Computed values

WCr in P4/nmm; DFT-PBEsol; volume per atom 14 Å³/atom
CsVSe2 in C2/c, #15; SevenNet-l3i5 (machine-learned potential); volume per atom 35 Å³/atom
MgCoGe in P4/nmm, #129; r2SCAN+rVV10; volume per atom 15 Å³/atom
Mo2WPt6Cu3 in Cmmm; EAM (force field); volume per atom 14 Å³/atom
YCsSe2 in R-3m; PET-OMat-S+D3(BJ) (machine-learned potential); volume per atom 32 Å³/atom
CdHgSSe in P3m1; Stillinger-Weber (force field); volume per atom 26 Å³/atom
Li3NdBi2 in P-3m1, #164; MACE-MPA-0 (machine-learned potential); volume per atom 24 Å³/atom; vs measured: volume = 23.26 Å³/atom (200 K, diffraction)
WSi in P4/nmm, #129; DFT-PBEsol; volume per atom 14 Å³/atom
MgVO3 in Cmcm, #63; DFT-PBEsol; volume per atom 14 Å³/atom; vs measured: MgVO3 (Cmmm): volume = 13.88 Å³/atom (diffraction)
VRu2Ni in P4/mmm; PET-OMat-S (machine-learned potential); volume per atom 13 Å³/atom
YbBr2 in Pnnm, #58; SevenNet-l3i5 (machine-learned potential) (remark: doubtful); volume per atom 34 Å³/atom; vs measured: volume = 33.46 Å³/atom (diffraction)
NbV2S6 in Cm; HSE06+D3(BJ); volume per atom 17 Å³/atom